First-principles data

Calculations on K2TiF6 in P63mc with HSE06 yield a theoretical band gap of 7.21 eV. Calculations on ordered Mg0.25Hg0.5Cd0.25S in P-4m2, tetragonal with r2SCAN+rVV10 yield a theoretical band gap of 0.55 eV. Calculations on dry ice (carbon dioxide) with DD-r2SCANH yield a theoretical band gap of 12.20 eV. With r2SCAN, we obtain for CaBiO2Br in Cmcm, orthorhombic a theoretical band gap of 3.74 eV. With HSE06, we obtain for CaPbGe2Cl14 in P-31c, trigonal a theoretical band gap of 3.05 eV. Calculations on beta-gold monoselenide with r2SCAN+rVV10 yield a theoretical band gap of 0.00 eV. Measurements on it find a band gap of 0.7 eV (β, bulk). With HSE06, we obtain for CuIn5Se8 in P-42m a theoretical band gap of 1.13 eV. As measured, CuIn5Se8 (P-42m) has a band gap of 1.32 eV (film). With r2SCAN+U, we obtain for CaNiTeO6 in P312, trigonal a theoretical band gap of 1.92 eV.